Compound & Space group & System & Theory & Remark & Result & experiment \\
\hline
monoclinic YCuTe2 & C2/m, no. 12 & - & GGA-PBEsol & - & arithmetic mean of the Voigt and Reuss shear moduli 24.73 GPa; VRH-averaged elastic modulus E 63.49 GPa; isotropic Poisson ratio (VRH) 0.284; polycrystalline P-wave velocity 3.567 km s⁻¹; polycrystalline shear wave velocity 1.960 km s⁻¹ & - \\
trigonal Hf6C & P-31m, no. 162 & - & GGA-PBEsol & - & DOS near E_F (about ±0.2 eV) 0.701 states/eV per atom; arithmetic mean of the Voigt and Reuss shear moduli 71.05 GPa; VRH-averaged elastic modulus E 179.3 GPa; C11 221.2 GPa; C12 68.13 GPa; C13 82.11 GPa & - \\
trigonal Hf2Zr2CN3 & P3m1, no. 156 & -1.5% biaxial strain in the (0001) plane & optB88-vdW & - & DOS near E_F (about ±0.2 eV) 0.265 states/eV per atom & - \\
Fe2Rh5Si & Pbam & - & r2SCAN+rVV10 & - & formation energy -0.40 eV atom⁻¹ & - \\
orthorhombic BaSiO3 & P2_12_12_1, no. 19 & -2.4% biaxial strain in the (100) plane & rigid-ion Morse (force field) & - & strain energy 5.072 meV per atom; mean in-plane stress σ_∥ (positive = tensile) -2.139 GPa & - \\
orthorhombic Al3N2P & Cmc2_1, no. 36 & - & vdW-DF-C09 & doubtful: it includes the strain energy of another functional's geometry & formation energy -1.25 eV atom⁻¹ & - \\
monoclinic Ni8As2P & C2/m, no. 12 & -1.6% biaxial strain in the (001) plane & MACE-MPA-0 (machine-learned potential) & - & average volume per atom 11.5 Å³ per atom & - \\
Rh4CoSi2 & R-3m & spins up-up-down & HSE & - & net magnetization 0.13 Bohr magnetons per atom & - \\
monoclinic Si3Ge4 & C2/m, no. 12 & - & r²SCAN & - & shortest center-to-vertex distance in the Si coordination polyhedron 2.349 angstrom; maximum first-shell bond length around silicon 2.408 angstrom & - \\
Nb3Ni2 & P63/mmc & on the lattice of Nb3Pt2 & HISS & - & DOS near E_F (about ±0.2 eV) 0.809 states/eV per atom & - \\
CsFe2P2 & I4/mmm & - & optB88-vdW & doubtful: it includes the strain energy of another functional's geometry & formation energy -0.57 eV atom⁻¹ & - \\
Ti3Mo4 & I4/mmm & +0.8% biaxial strain in the (001) plane & HSEsol & - & DOS near E_F (about ±0.2 eV) 0.734 states/eV per atom; strain energy 2.213 meV per atom; mean in-plane stress σ_∥ (positive = tensile) 2.783 GPa & - \\
Zr2Si & I4/mmm & - & WC & doubtful: it includes the strain energy of another functional's geometry & relative energy vs. the I4/mcm polymorph 81.71 meV per atom & - \\
antiperovskite Li3SeH & - & -0.5% biaxial strain in the (111) plane & HSE & - & theoretical band gap E_g 4.55 eV & - \\
rhombohedral Pb5Cd2Se2Te5 & R3m, no. 160 & - & MACE-MPA-0 (machine-learned potential) & - & C44 15.79 GPa; isotropic Poisson ratio (VRH) 0.375; polycrystalline P-wave velocity 2.732 km s⁻¹; polycrystalline shear wave velocity 1.221 km s⁻¹; Debye temperature Θ_D from the average sound velocity 129.4 K & - \\
orthorhombic TaVW6 & Cmmm, no. 65 & - & LDA & doubtful: it includes the strain energy of another functional's geometry & formation energy -0.06 eV atom⁻¹ & - \\
Al2Ga3N3As2 & C2 & - & r²SCAN & - & average volume per atom 14.7 Å³ per atom & - \\
FeCoPd4Ni10 & C2/m & - & HSE & - & net magnetization 0.91 Bohr magnetons per atom & - \\
NpP & Pm-3m & - & WC & - & DOS near E_F (about ±0.2 eV) 1.909 states/eV per atom; average electron speed at the Fermi level 1.740 10⁵ m/s; near-E_F spin polarization 84.93 %; largest local magnetic moment (spin contribution) 3.494 μ_B & NpP (Fm-3m): ordered moment = 2.2 μB (for Np) \\
tetragonal Sr2NiO4 & I4/mmm, no. 139 & spins ferromagnetic & GGA-PBEsol & - & formation energy -2.05 eV atom⁻¹ & - \\
trigonal TlNiAlF6 & P312, no. 149 & - & PBEsol+U & - & reciprocal of the direction-averaged inverse hole effective mass 1.303 m_e; largest local magnetic moment (spin contribution) 1.779 μ_B & - \\
orthorhombic ordered K3OCl0.5Br0.5 & Cmmm, no. 65 & - & LAK & doubtful: it includes the strain energy of another functional's geometry & formation energy -1.61 eV atom⁻¹ & - \\
tetragonal WC & P4/nmm, no. 129 & - & SCAN & - & DOS near E_F (about ±0.2 eV) 0.449 states/eV per atom; average electron speed at the Fermi level 7.416 10⁵ m/s & - \\
tetragonal SmPt2Zn2 & P4/mmm, no. 123 & +0.8% biaxial strain in the (110) plane & r²SCAN & - & average volume per atom 19.2 Å³ per atom & - \\